| Compound | Symmetry | Case | Method | Remark | Highest-frequency Γ mode without LO–TO splitting [cm^-1] | measured |
|---|---|---|---|---|---|---|
| RhPd3Zn4 | P4/mmm | - | PET-OMat-S (machine-learned potential) | without LO-TO splitting | 222 | - |
| Cu2ZnHfSe4 | I-42m | - | PBEsol | without LO-TO splitting | 237 | - |
| SrEuPt<sub>2</sub>Ge<sub>6</sub> | Amm2 | - | r2SCAN | without LO-TO splitting | 246 | - |
| cobalt monoboride | Pnma | [001], [010] shear strain component = +4.5% | BEEF-vdW | without LO-TO splitting | 738 | - |
| Sc2H2IBr3 | P3m1 | - | r2SCAN+D3(BJ) | without LO-TO splitting | 995 | - |
| ordered Sr<sub>0.25</sub>Ca<sub>0.75</sub>Ge | Cm | -2% uniaxial deformation along [100] | PBEsol | without LO-TO splitting | 216 | - |
| Ag<sub>2</sub>CuSbS<sub>4</sub> | I-42m | - | HSE06 | without LO-TO splitting | 353 | - |
| Hg<sub>2</sub>Mg<sub>4</sub>SeTe<sub>5</sub> | P3m1 | +0.8% uniaxial deformation along [11-20] | r2SCAN | without LO-TO splitting | 299 | - |
| ordered K<sub>2</sub>S<sub>0.5</sub>Se<sub>0.5</sub> | P4/mmm | - | PBEsol | without LO-TO splitting | 170 | - |
| rock-salt BaO | Fm-3m | +2.4% biaxial strain in the (001) plane | r2SCAN | without LO-TO splitting | 150 | unstrained BaO (Fm-3m): highest zone-centre phonon = 146 cm⁻¹ (infrared TO mode) |
| WRu<sub>4</sub>Al<sub>3</sub> | I4/mmm | - | SevenNet-l3i5 (machine-learned potential) | without LO-TO splitting | 283 | - |
| Ta<sub>2</sub>TiSi<sub>2</sub>C<sub>5</sub> | P3m1 | - | PBEsol | without LO-TO splitting | 760 | - |
| Nb<sub>3</sub>Zn<sub>2</sub> | I4/mmm | - | HSE06 | without LO-TO splitting | 237 | - |
| BeZn4S4Te | R3m | -1.2% uniaxial strain along [11-20] | PBEsol | without LO-TO splitting | 587 | - |
| 15R-zinc sulfide | R3m | -3% uniaxial deformation along [1-100] | r2SCAN | without LO-TO splitting | 345 | unstrained ZnS (F-43m): highest zone-centre phonon = 277 cm⁻¹ (Raman scattering at room temperature) |
| HfZr<sub>2</sub>S<sub>2</sub>Se<sub>2</sub>Te<sub>2</sub> | Cm | - | rVV10 | without LO-TO splitting | 302 | - |
| YCuZnAl<sub>2</sub> | I4mm | - | MACE-MPA-0 (machine-learned potential) | without LO-TO splitting | 282 | - |
| VCu<sub>5</sub> | Cmmm | - | r2SCAN | not the ground state; without LO-TO splitting | 264 | - |
| K<sub>2</sub>BiOF<sub>5</sub> | I4mm | - | HSE06 | without LO-TO splitting | 697 | - |
| ordered Cd<sub>0.75</sub>Zn<sub>0.25</sub>S<sub>0.5</sub>Te<sub>0.5</sub> | P3m1 | pressure: 1.5 GPa | HSE06 | without LO-TO splitting | 316 | - |
| PdCu<sub>4</sub> | I4/m | - | EAM (force field) | without LO-TO splitting | 231 | - |
| Au<sub>3</sub>Zn | P4/mmm | - | PBEsol | without LO-TO splitting | 177 | - |
| Mg4HgSSe4 | R3m | - | PBEsol | without LO-TO splitting | 358 | - |
| ordered GaAs<sub>0.8</sub>P<sub>0.2</sub> | Imm2 | - | PBEsol | without LO-TO splitting | 353 | - |
| YNi<sub>3</sub>Zn<sub>2</sub> | P6/mmm | - | PBEsol | without LO-TO splitting | 312 | - |
| Li2Ca2SbBi | P-6m2 | - | SG4 | without LO-TO splitting | 392 | - |
| LuAg<sub>2</sub>GaS<sub>4</sub> | I-4 | - | PET-OMat-S (machine-learned potential) | without LO-TO splitting | 334 | - |
| sodium azide | R-3m | - | PBEsol | without LO-TO splitting | 2251 | - |
| ilmenite-type zinc metasilicate | R-3 | - | PBEsol | without LO-TO splitting | 769 | - |
| GeSb<sub>4</sub>STe<sub>6</sub> | P-3m1 | - | r2SCAN+rVV10 | without LO-TO splitting | 218 | - |
| CuBS<sub>2</sub> | I-42d | (110) biaxial strain, ε<sub>∥</sub> = +3%, ε<sub>⊥</sub> = 0 | r2SCAN | without LO-TO splitting | 620 | - |
| CsAgAsCl6 | C2 | +0.5% uniaxial strain along [001] | r2SCAN | without LO-TO splitting | 301 | - |